Computed values

[r2SCAN] monoclinic Ba2PbSc2S6 (C2/c): volumetric mass density = 4.59 g/cm3, energy relative to competing phases = 39 meV/atom, cohesion energy = 4.98 eV atom⁻¹
[r2SCAN] Sc3Ti4Ge2N10 (P-3m1): volumetric mass density = 4.99 g/cm3, energy relative to competing phases = 27 meV/atom, cohesion energy = 6.09 eV atom⁻¹, total DOS at the Fermi energy = 0.24 per eV per atom
[PBEsol] hexagonal Ho3Zr2Al4 (P63/mcm): bulk modulus K = 77 GPa
[r2SCAN] tetragonal TiV10RuSi4 (I-42m): volumetric mass density = 6.18 g/cm3, energy relative to competing phases = 50 meV/atom, cohesion energy = 5.32 eV atom⁻¹, total DOS at the Fermi energy = 1.06 per eV per atom
[r2SCAN] hexagonal Cu7Ge2 (P-62m), (30-32) face: vacuum work function = 4.54 eV
[r2SCAN] orthorhombic Ge3Te4S2 (Fdd2), temperature: 300: c-axis lattice thermal conductivity at room temperature from the Boltzmann transport equation with r2SCAN = 0.21 W/(m·K)
[r2SCAN+U] triclinic ordered W0.5Mo0.5O3 (P-1): clamped-ion dielectric permittivity ε(∞) = 5.38, lowest optical phonon frequency ω_opt(Γ) = 41 cm-1, highest Γ-point phonon frequency including LO–TO splitting = 1051 cm-1
[r2SCAN with spin-orbit coupling] orthorhombic AgAuSe (Fddd): E_inv (r2SCAN, negative for inverted bands) = 0.95 eV
[r2SCANh, of the electrons alone, at long wavelengths] tetragonal LiZn2Ga5P8H4 (I-4m2): Δn = 0.027, optical index n = 2.793
[strained cells' stresses (r2SCAN+D4)] rhombohedral CdAs2Cl2 (R-3m), temperature: 900, bands: hse06, carriers: electrons, doping: 19: longitudinal modulus used as AMSET input = 40 GPa
[HSE06] monoclinic Te2S (C2): computed minimum vertical gap between the valence and conduction bands = 1.73 eV
[r2SCAN] rhombohedral In6TeO12 (R-3), temperature: 300: c-axis lattice thermal conductivity at room temperature from the Boltzmann transport equation with r2SCAN = 6.12 W/(m·K)
[r2SCAN] tetragonal SiO2 (P-421m): atomic volume = 19.5 Å3/atom; vs measured: SiO2 (P3221): volume 12.55 Å³/atom (diffraction)
[r2SCAN's bands fitted to HSE06's (with spin-orbit coupling)] tetragonal NaInSb2 (P-421m), temperature: 600, bands: hse06, carriers: electrons, doping: 19: band-gap energy of the bands employed, from HSE06 with spin-orbit coupling (SOC) = 0.53 eV
[r2SCAN] orthorhombic V3BN (Pnma): volumetric mass density = 6.00 g/cm3, energy relative to competing phases = 52 meV/atom, cohesion energy = 5.97 eV atom⁻¹, total DOS at the Fermi energy = 0.50 per eV per atom
[r2SCAN] hexagonal Ta2VWSe6 (P6322), temperature: 300 (remark: without scattering by spins): max. principal κL (300 K, BTE, r2SCAN) = 13.61 W/(m·K), isotropic average of the lattice thermal conductivity tensor at room temperature without isotopic disorder (phonon Boltzmann equation, r2SCAN meta-GGA) = 10.62 W/(m·K), phononic thermal conductivity κph parallel to the crystallographic a axis at room temperature from the BTE at the r2SCAN level = 13.61 W/(m·K), κph(300 K) parallel to b from the Peierls–Boltzmann equation at the r²SCAN level = 13.61 W/(m·K), c-axis lattice thermal conductivity at room temperature from the Boltzmann transport equation with r2SCAN = 3.96 W/(m·K)
[r2SCAN+rVV10] orthorhombic NaLi2Ba3Ag2Po2Te6 (Cmm2): difference in %R between polarizations (λ = 633 nm) = 31 points, red-green coordinate a* minus yellow-blue coordinate b* = 34
[r2SCAN] orthorhombic CaRu2H6 (Pnma): enthalpy of formation = -0.32 eV atom⁻¹
[r2SCAN] tetragonal AlSi2C4P (I-42m), temperature: 300, grain: 20: max. principal κL (300 K, BTE, r2SCAN) = 299.12 W/(m·K), isotropic average of the lattice thermal conductivity tensor at room temperature without isotopic disorder (phonon Boltzmann equation, r2SCAN meta-GGA) = 306.21 W/(m·K), four-phonon scattering fraction for heat-carrying modes at room temperature from the Boltzmann transport equation with r2SCAN = 1.3 %, cutoff MFP giving half of the total lattice thermal conductivity at room temperature by the BTE with the r2SCAN meta-GGA = 414.1 nm, phononic thermal conductivity κph parallel to the crystallographic a axis at room temperature from the BTE at the r2SCAN level = 299.12 W/(m·K), κph(300 K) parallel to b from the Peierls–Boltzmann equation at the r²SCAN level = 299.12 W/(m·K)
[r2SCAN+U] tetragonal CuCoO2 (P42/mmc): shear modulus = 28 GPa, E = 78 GPa
[HSE06] orthorhombic MgZn2O3 (Cmc21): enthalpy of formation = -1.94 eV atom⁻¹
[HSE06] chalcopyrite LiGaTe2: computed band-gap energy = 2.50 eV; vs measured: band gap 2.31 eV (chalcopyrite)
[r2SCAN+U] orthorhombic CrF2 (Pbca): shear modulus = 27 GPa, E = 71 GPa
[r2SCAN] stannite-type CuZn2GaS4, (101) face: surface energy σ = 0.64 J m⁻²
[Boltzmann equation in r2SCAN] tetragonal CoFeSe2 (P-4m2), temperature: 300: ⟨Γ/ω⟩ (phonon BTE, r2SCAN, 300 K) = 0.94 %, wave-like tunneling fraction of the lattice thermal conductivity at room temperature from the Boltzmann transport equation with r2SCAN = 0.34 %
[r2SCAN] trigonal PtB (P-3m1), (11-20) face: vacuum work function = 5.16 eV
[Boltzmann equation in PET-MAD, on a structure that the potential relaxed and DFT didn't] cubic RuBe4Si (F-43m), temperature: 300 (remark: without scattering by electrons): b-axis lattice thermal conductivity at room temperature (machine-learned interatomic potential, phonon BTE) = 19.56 W/(m·K), κL along c at room temperature (MLIP-BTE) = 19.56 W/(m·K)
[r2SCAN] ZnIn7Ga2ON9 (Cm): enthalpy of formation = -0.33 eV atom⁻¹
[r2SCAN+rVV10] orthorhombic AgTe5 (Cmcm): enthalpy of formation = 0.00 eV atom⁻¹
[a thermal average over PBEsol's bands (fitted to HSE06's)] tetragonal CuHgZnAlS4 (I-4), carriers: electrons: m*_cond (electrons, HSE06 bands) = 0.222 m_e
[r2SCAN+rVV10] monoclinic Bi5Pd2Ge3Sb5O30 (C2): computed band-gap energy = 1.80 eV
[r2SCAN+rVV10] chalcopyrite ZnGeAs2 (I-42d), (110) surface: surface energy σ = 0.85 J m⁻²